Simulation summary

Fe$_2$Pt$_2$Ga intermetallic [C2/m]
functional: SCAN+rVV10
remark: doubtful: it relaxed to a cell whose proportions differ from the given one's by over 8%
mean atomic volume: 13.5 Å3/atom

rubidium aluminate [I-42d]
functional: GGA-PBEsol
mean atomic volume: 15.4 Å3/atom
experiment: RbAlO2 (Fd-3m): volume 15.47 Å³/atom (diffraction)

CdHgSeTe [I2$_1$2$_1$2$_1$]
functional: PET-MAD-S 1.6+D3(BJ) (machine-learned potential)
mean atomic volume: 31.7 Å3/atom

Pb2Cd2S3Se [R-3m]
functional: GGA-PBEsol
mean atomic volume: 23.1 Å3/atom